Calculated properties

YCo3B2 in P6/mmm, hexagonal | DFT (r2SCAN) | shear modulus: 139 GPa | Young's modulus: 340 GPa
AlBN2 in Pmc2_1, orthorhombic, temperature: 300, mass of: B, mass: 40.0 | Boltzmann equation in the hybrid HSE06, with B's mass set to 40 | share of the lattice thermal conductivity that is tunnelling between modes at 300 K by the Boltzmann equation in HSE06, with one element's mass changed: 0.54 % | share of the heat-carrying phonons' scattering that is by four-phonon collisions at 300 K by the Boltzmann equation in HSE06, with one element's mass changed: 2.0 % | free path beyond which half of the heat is carried at 300 K by the Boltzmann equation in HSE06, with one element's mass changed: 167.7 nm | lattice thermal conductivity along a at 300 K by the Boltzmann equation in HSE06, with one element's mass changed: 40.07 W/(m K) | lattice thermal conductivity along b at 300 K by the Boltzmann equation in HSE06, with one element's mass changed: 52.85 W/(m K) | lattice thermal conductivity along c at 300 K by the Boltzmann equation in HSE06, with one element's mass changed: 54.53 W/(m K)
FePd8 in I4/mmm | DFT (r2SCAN) | largest atomic moment: 3.60 μB | magnetisation: 0.56 T | size of the spin polarisation at Fermi level: 65 % | lead of parallel spins over the best other order: 110 meV per magnetic atom
Ba2SrTeO6 in R-3 | DFT (r2SCAN) | density: 6.12 g/cm³ | energy above competing phases: -45 meV/atom | cohesive energy: 5.08 eV/atom
BaV3O8(11-2) in P2_1/m, monoclinic | DFT (r2SCAN) (remark: perhaps lowered by a distortion) | surface energy: 0.6 J/m²
Ba3Sc2O6 in I4/mmm, tetragonal | HSE06, of the electrons alone, at long wavelengths | birefringence: 0.013 | refractive index: 1.938
kesterite Cu2ZnSnS4, temperature: 300, bands: hse06, carriers: electrons, doping: 19 | AMSET without the carriers' screening of phonons (r2SCAN's bands fitted to HSE06's, with spin-orbit coupling) | Seebeck coefficient with 10¹⁹ electrons per cm³ at 300 K by AMSET: -115 μV/K | peak power factor with electrons at 300 K by AMSET: 5.5 μW/(cm K²) | peak power factor with electrons at 300 K by AMSET along the best axis: 5.6 μW/(cm K²) | ratio of the best axis's peak power factor with electrons at 300 K by AMSET to the worst axis's at that doping: 1.1 | peak figure of merit with electrons at 300 K for an assumed lattice: 0.15
zircon-type ScPO4 in I4_1/amd, tetragonal | a calculation of effective masses (r2SCAN on HSE06's structure, without spin-orbit coupling) | holes' distance to the next band at their edge: 0.56 eV
CdSn2As2 in I4_1/amd, tetragonal | r2SCAN+rVV10, for the best-conducting or the mean polarisation (remark: above a zero of ε1 at 0.61 eV that is too damped to count) | energy of the lowest plasmon for the best-conducting or the mean polarisation: 13.99 eV
calcite-type InBO3 in R-3c, rhombohedral | hybrid DFT (HSE06) | computed least direct gap: 5.19 eV
CaAgSb in Pnma, orthorhombic | DFT (r2SCAN) | volume: 25 Å³ per atom [expt.: volume 24.75 Å³/atom (diffraction)]
Mg2RhGe in P63/mmc | G₀W₀@r2SCAN | lifetime of electrons at 2 eV by G0W0: 10.41 fs | inelastic mean free path of electrons at 2 eV by G0W0: 6.5 nm | inelastic mean free path of electrons at 5 eV by G0W0: 1.9 nm | lifetime of holes at 2 eV by G0W0: 7.4 fs | inelastic mean free path of holes at 2 eV by G0W0: 1.9 nm